DFT results

Calculations on TiSi in Cmmm (uniaxial strain ε = -1% along [001]) with PET-OMAD-S (machine-learned potential) (remark: without LO-TO splitting) yield a highest optical phonon frequency at Γ of 376 cm-1.
With MACE-MPA-0 (machine-learned potential), we obtain for Sr2HfGeO6 in Fm-3m (remark: without LO-TO splitting) a highest optical phonon frequency at Γ of 778 cm-1.
Calculations on VFe2Al in Fm-3m with SevenNet-l3i5 (machine-learned potential) (remark: without LO-TO splitting) yield a highest optical phonon frequency at Γ of 357 cm-1.
With SevenNet-0+D3(BJ) (machine-learned potential), we obtain for LuAlO3 in R3c (remark: without LO-TO splitting) a highest optical phonon frequency at Γ of 751 cm-1.
With SevenNet-0 (machine-learned potential), we obtain for W3Ni2 in P4/mmm (remark: without LO-TO splitting) a highest optical phonon frequency at Γ of 239 cm-1.
Calculations on Na2AuInP2 in P-4m2 with PBE (remark: without LO-TO splitting) yield a highest optical phonon frequency at Γ of 268 cm-1.
Calculations on LiPt3B in P6/mmm with PET-OMat-S (machine-learned potential) (remark: without LO-TO splitting) yield a highest optical phonon frequency at Γ of 636 cm-1.
Calculations on PtS2 in P-3m1 (uniaxial strain ε = +0.8% along [1-100]) with LDA (remark: without LO-TO splitting) yield a highest optical phonon frequency at Γ of 354 cm-1. Experimentally, PtS2 (P-3m1) has a highest zone-centre phonon of 343 cm⁻¹ (film, Raman).